r2SCAN+D3 run on CsCl-type LuPd finished: a = 3.395 Å; vs lab value: a = 3.415 Å (CsCl type)
B3LYP run on Li2EuGeS4 [I-42m] finished: a = 6.561 Å, c-axis lattice parameter = 8.091 Å; vs lab value: a = 6.545, c = 7.696 Å
r2SCAN-L run on mixed-valence perovskite CsAuCl3 finished: a = 7.459 Å, c-axis lattice parameter = 10.954 Å; vs lab value: a = 7.495, c = 10.88 Å (tetragonal distorted perovskite, powder X-ray diffraction)
BEEF-vdW run on α-Zr [P63/mmc] finished: a = 3.237 Å, c-axis lattice parameter = 5.176 Å; vs lab value: a = 3.22, c = 5.12 Å (hcp, 298 K)